Simulation summary

According to HSE, Ba$_2$Cl$_7$Ho [P2$_1$/c] (remark: 4f levels left out) has a calculated direct gap E$_g$^dir of 6.37 eV and a calculated band gap with SOC of 6.23 eV.
As measured, NNbO (P21/c) has a band gap of 2.1 eV (film). According to HSE, baddeleyite-type NNbO has a calculated direct gap E$_g$^dir of 2.88 eV and a calculated band gap with SOC of 2.76 eV.